Computed values

| Formula | Symmetry | Functional | Result | observed |
|---|---|---|---|---|
| ZrOsB | Pmma, no. 51 | r²SCAN | shear modulus 158.6 GPa; Young's modulus 395 GPa | - |
| vacancy-ordered double perovskite Rb2HfBr6 | Fm-3m, no. 225 | G0W0 from r²SCAN | minimum direct G0W0 band gap (r2SCAN starting point) 5.71 eV; minimum direct gap minus fundamental gap from G0W0 on top of r2SCAN 0.00 eV | - |
| Mn3Fe2O8 | C2/m, no. 12 | r²SCAN+U | volume per atom 10.8 Å³ per atom | - |
| Cu(AsF6)F | Imma, no. 74 | r²SCAN+rVV10 | enthalpy of formation -2.15 eV per atom | - |
| CaFe2O4-type SrY2O4 | - | r²SCAN | volume per atom 14.6 Å³ per atom | volume = 14.58 Å³/atom (diffraction) |
| Li2FeO3 | C2, no. 5 | r²SCAN+U | enthalpy of formation -1.86 eV per atom | - |
| Mn2CoGe2 | Pmma, no. 51 | r²SCAN | calculated density 7.29 g/cm³; cohesion energy 3.96 eV per atom; density of states at the Fermi level 0.422 per eV per atom | - |
| KTlBr2 | P4/mmm, no. 123 | r²SCAN | magnetic moment 0.00 μB/atom | - |
| Ba3Ti3O6(BO3)2 | P-62m | r²SCAN | volume per atom 12.8 Å³ per atom | volume = 13.03 Å³/atom (diffraction) |
| β-Fe2O3 | - | r²SCAN+U | max. atomic moment 3.97 μ_B; volume magnetization μ0M 0.00 T; E(lowest non-FM order) − E(FM) -126.1 meV per magnetic atom | ordered moment = 3.65 μB (for Fe, 10 K, neutron powder diffraction); Fe2O3 (γ, Fd-3m): saturation magnetisation = 0.5 T (powder, single-domain recording particles) |
| Hf3WN | Cmcm, no. 63 | r²SCAN+rVV10 | enthalpy of formation -0.70 eV per atom | - |
| HgAs2O6 | P-31m, no. 162 | GGA-PBE | shear modulus 35 GPa; Young's modulus 96 GPa | - |
| Mn5As2Se2 | Cccm, no. 66 | r²SCAN | max. atomic moment 4.06 μ_B; volume magnetization μ0M 0.00 T; E(lowest non-FM order) − E(FM) -426 meV per magnetic atom | - |
| RhSiP | Pmn21, no. 31 | r²SCAN | bulk modulus B0 176 GPa | - |
| Mg2Ni3O8 | R-3m, no. 166 | r²SCAN+U | calculated band-gap energy 1.92 eV | - |
| CdIBr | P3m1, no. 156 | GGA-PBE | enthalpy of formation -0.73 eV per atom | - |